Pb6S2SeTe3 (C2/m) / r²SCAN / formation energy -0.58 eV per atom
Cs2Pd2PtSe4 (Fmmm), +1.5% biaxial strain in the (010) plane, other dimensions held / PBE0 / calculated band gap 2.54 eV
zinc silicate phase III, under +3% shear between [001] and [010] / r²SCAN / lowest optical phonon at the zone centre (negative if imaginary) 67.88 cm⁻¹
Nb8Cr (I4/mmm) / GGA-PBEsol / density of states within about 0.2 eV of the Fermi level 1.338 states/eV per atom / shear modulus (Hill average) 20.30 GPa / Young's modulus (Hill average) 58.76 GPa / elastic constant C11 264.4 GPa / elastic constant C12 147.1 GPa / elastic constant C13 147.1 GPa
barium zincate (#152), uniaxially strained by -3.6% along [0001], zero transverse strain / MACE-MPA-0+D3(BJ) (machine-learned potential) / energy relative to the unstrained cell 8.942 meV/atom / uniaxial stress, positive in tension -4.784 GPa
C3HfTa2 (#71) / RPA@r2SCAN / formation energy -0.86 eV per atom
CGaTi3 (#63) / r2SCAN+SOC / density of states within about 0.2 eV of the Fermi level 0.616 states/eV per atom
Cu2GeO4 (#70), biaxially strained by +2% in the (110) plane / r2SCAN+D3(BJ)-ATM / largest spin moment on one atom 0.682 μB [lab value: Cu2GeO4 (I41/amd): ordered moment = 0.89 μB (for Cu, roughly, at 2 K, by neutron diffraction, on a powder)]